CaO (Cmcm, No. 63)
functional: LDA
formation energy: -3.3 eV per atom
measured: CaO (Fm-3m): formation enthalpy -635 kJ/mol (298 K, Kubaschewski thermochemical tables)

Na2GeBr2Cl2 (Cmmm, No. 65)
functional: LDA
remark: doubtful: the cell and its end members may not have kept one structure
formation energy referenced to the Cmmm phases of Na2GeBr4 and Na2GeCl4: -12.53 meV/atom

ScInN2 (I4_1/amd, No. 141)
functional: PBEsol
direction-averaged n(0): 3.089

TaVC (Cm, No. 8)
functional: PET-OMat-S (machine-learned potential)
volume: 13 Å3/atom

hawleyite (CdS), sheared by +4.5% between the [110] and [001] axes
functional: r2SCAN
elastic strain energy: 4.173 meV/atom
shear component of the stress tensor: 1.162 GPa

NbMoCu2Al4 (P-4m2, No. 115)
functional: r2SCAN
N(E) within ~0.2 eV of E_F: 0.636 states/eV per atom

Ba3ZnCdSb4 (Cm, No. 8)
functional: PET-OMat-S (machine-learned potential)
bulk modulus K: 30 GPa

RuNiCuGa (F-43m)
functional: PBEsol
volume: 12 Å3/atom

HfNH (F-43m, No. 216)
functional: PBEsol
remark: without LO-TO splitting
highest-frequency Γ mode without LO–TO splitting: 1184 1/cm

BiSbSeTe2 (C2/m, No. 12)
functional: HSE06+D3(BJ)
remark: doubtful: the gap is so narrow that the bands may be inverted
electron effective mass m*: 0.08 mₑ

Zn3HgSn8 (Pm-3m, No. 221)
functional: HISS
computed electronic band gap: 0.0 eV

zincblende NiN, keeping the MnN lattice
functional: PBEsol+DMFT
long-time d-shell moment in the paramagnet (maximum over sites): 0.118 μ_B
maximum equal-time d-shell moment: 1.269 μ_B
quasiparticle mass enhancement: 1.265

Ga2Al2PAs3 (Pmm2, No. 25)
functional: PET-MAD-S 1.6 (machine-learned potential)
volume: 22 Å3/atom

C40 TaGe2
functional: HSE06
volume: 16 Å3/atom
measured: volume 15.79 Å³/atom (diffraction)

CoMn3Ni4 (P4/mmm, No. 123)
functional: PBEsol
remark: not the ground state
cell parameter a: 2.424 Å
cell length c: 14.29 Å
mass per unit volume: 9.069 g/cc
mean NN distance: 2.424 Å
minimum first-shell coordination distance d_min of Mn: 2.424 Å
largest Mn–ligand distance in the first coordination shell: 2.480 Å

La2ZnAl3 (R-3m, No. 166)
functional: HSE06
volume: 22 Å3/atom

CN (Pnnm, No. 58)
functional: RS-DDH
computed minimum direct energy gap: 6.302 eV

BaScSi (P4/nmm)
functional: WC
N(E) within ~0.2 eV of E_F: 1.025 states/eV per atom

ferroelectric LiTaO3 (R3c, No. 161), ε_biax = +1.5% in the (0001) plane
functional: PBEsol
remark: without LO-TO splitting
highest-frequency Γ mode without LO–TO splitting: 901 1/cm

LaPt2Sn (R-3m, No. 166)
functional: PET-OMAD-S (machine-learned potential)
elastic stiffness constant C44: 19.83 GPa
polycrystalline Poisson's ratio ν (Hill average): 0.367
polycrystalline P-wave velocity: 3.376 km/s
aggregate shear-wave velocity V_S: 1.545 km/s
θ_D^el: 184.6 K

Mg4HfSnO8 (F-43m)
functional: revTPSS
remark: doubtful
m_h* (harmonic average over directions): 0.983 mₑ

Ni5GeSn (P4/mmm, No. 123)
functional: r2SCAN
electrical resistivity at 300 K: 24 uOhm cm

D019 WCo3 (P6_3/mmc, No. 194), ε_biax = -1% in the (0001) plane
functional: PET-OMat-S (machine-learned potential)
remark: without LO-TO splitting
highest-frequency Γ mode without LO–TO splitting: 312 1/cm

Co2HfSi2 (I4/mmm, No. 139), ε_biax = -2% in the (110) plane
functional: LAK
N(E) within ~0.2 eV of E_F: 0.397 states/eV per atom